Simulation summary

When Ca₂PdZn₃ in R3̄m is calculated with GGA-PBEsol (remark: without LO-TO splitting), the highest zone-center phonon frequency is 206 cm-1.
When BiTlF₆ in R3̄ (biaxially strained by +2.4% in the (101̄0) plane, cell otherwise fixed) is calculated with r²SCAN (remark: without LO-TO splitting), the highest zone-center phonon frequency is 507 cm-1.
We ran GGA-PBEsol on MgTe in P4₂/mnm (at a pressure of 2 GPa) (remark: without LO-TO splitting) and found that its highest zone-center phonon frequency is 283 cm-1.
When InBiO₄ in Cmmm (biaxially strained by +1.5% in the (001) plane, cell otherwise fixed) is calculated with GGA-PBEsol (remark: without LO-TO splitting), the highest zone-center phonon frequency is 620 cm-1.
We ran MACE-MPA-0 (machine-learned potential) on Ni₅Ge in Cmmm (using the Ni₅Si cell parameters) (remark: without LO-TO splitting) and found that its highest zone-center phonon frequency is 283 cm-1.
We ran GGA-PBEsol on NaLi2BiI6 in R3 (+3% biaxial strain in the (0001) plane, other dimensions held) (remark: without LO-TO splitting) and found that its highest zone-center phonon frequency is 197 cm-1.
When Pt₂Si in Fm3̄m is calculated with r²SCAN (remark: without LO-TO splitting), the highest zone-center phonon frequency is 330 cm-1.
When L12 Ni₃Fe in Pm3̄m ([110] axis strained uniaxially by -1%) is calculated with HSE06 (remark: without LO-TO splitting), the highest zone-center phonon frequency is 308 cm-1.
We ran r²SCAN on GaAl₃N₂Sb₂ in Cmm2 (remark: without LO-TO splitting) and found that its highest zone-center phonon frequency is 759 cm-1.
We ran MACE-MPA-0 (machine-learned potential) on BaLiIn₃ in I4̄m2 (using the BaZnIn₃ cell parameters) (remark: without LO-TO splitting) and found that its highest zone-center phonon frequency is 233 cm-1.
We ran MACE-MPA-0 (machine-learned potential) on HfW2ZrSi4 in Pm (remark: without LO-TO splitting) and found that its highest zone-center phonon frequency is 374 cm-1.
We ran SevenNet-l3i5 (machine-learned potential) on Ni6GeSi2 in P-6 (remark: doubtful: it relaxed to a cell whose proportions differ from the given one's by over 8%; without LO-TO splitting) and found that its highest zone-center phonon frequency is 399 cm-1.
We ran BLYP on YAlF₆ in Fm3̄m (biaxially strained by +3% in the (001) plane, cell otherwise fixed) (remark: without LO-TO splitting) and found that its highest zone-center phonon frequency is 576 cm-1.
When Bi4Se4Br3Cl in Cm is calculated with rVV10 (remark: without LO-TO splitting), the highest zone-center phonon frequency is 186 cm-1.
When Cs₂CuAuO₄ in Amm2 is calculated with r²SCAN (remark: without LO-TO splitting), the highest zone-center phonon frequency is 642 cm-1.
We ran MACE-MPA-0 (machine-learned potential) on W₅Ru₃ in P4/mmm (remark: without LO-TO splitting) and found that its highest zone-center phonon frequency is 193 cm-1.
We ran MACE-MPA-0 (machine-learned potential) on Hf₃VN₄ in P6̄m2 (remark: without LO-TO splitting) and found that its highest zone-center phonon frequency is 571 cm-1.
When CaCdC₄N₄S₄ in C2 is calculated with HSE06 (remark: without LO-TO splitting), the highest zone-center phonon frequency is 2112 cm-1.
We ran r²SCAN on Hg3SSe2 in P3m1 (at 4 GPa) (remark: without LO-TO splitting) and found that its highest zone-center phonon frequency is 290 cm-1.
We ran GGA-PBEsol on PtCo₂Pd in P4mm (remark: without LO-TO splitting) and found that its highest zone-center phonon frequency is 263 cm-1.
When V2Ru3Zn in P4/mmm (-2.4% uniaxial strain along [001]) is calculated with r²SCAN (remark: without LO-TO splitting), the highest zone-center phonon frequency is 330 cm-1.
When Al4NAs2Sb in I-4 (on the lattice of Ga4NAs2Sb) is calculated with PET-MAD-S 1.6 (machine-learned potential) (remark: without LO-TO splitting), the highest zone-center phonon frequency is 534 cm-1.
We ran r²SCAN on RuRh2Pt in I-4m2 (+1.5% uniaxial strain along [001], other dimensions held) (remark: without LO-TO splitting) and found that its highest zone-center phonon frequency is 203 cm-1.
We ran r²SCAN on CdMg₄SSe₄ in Imm2 (remark: without LO-TO splitting) and found that its highest zone-center phonon frequency is 358 cm-1.
When InAlPSb in R3m is calculated with GGA-PBEsol (remark: without LO-TO splitting), the highest zone-center phonon frequency is 340 cm-1.
When Y2CrN in R-3m (+1.5% biaxial strain in the (0001) plane) is calculated with r²SCAN (remark: without LO-TO splitting), the highest zone-center phonon frequency is 343 cm-1.
We ran r²SCAN on Ga₂InAsSb₂ in Imm2 (remark: without LO-TO splitting) and found that its highest zone-center phonon frequency is 229 cm-1.
When cubic BaF₂ is calculated with PET-OMat-S (machine-learned potential) (remark: without LO-TO splitting), the highest zone-center phonon frequency is 236 cm-1. In the lab, BaF2 (Fm-3m) shows a highest zone-centre phonon of 240.9 cm⁻¹ (fluorite, single crystal, 300 K, Raman spectroscopy).
We ran LDA on SiSSe in C2/m (at a pressure of 3 GPa) (remark: doubtful: it relaxed to a cell whose proportions differ from the given one's by over 8%; without LO-TO splitting) and found that its highest zone-center phonon frequency is 580 cm-1.
We ran HSE06+D3 on PbBrI in R3̄m (biaxially strained by +2% in the (0001) plane, cell otherwise fixed) (remark: without LO-TO splitting) and found that its highest zone-center phonon frequency is 125 cm-1.
We ran PET-OMat-S (machine-learned potential) on MgAu₂Al in P4/mmm (remark: without LO-TO splitting) and found that its highest zone-center phonon frequency is 258 cm-1.
When RbKNaSb in P63mc is calculated with LDA (remark: without LO-TO splitting), the highest zone-center phonon frequency is 158 cm-1.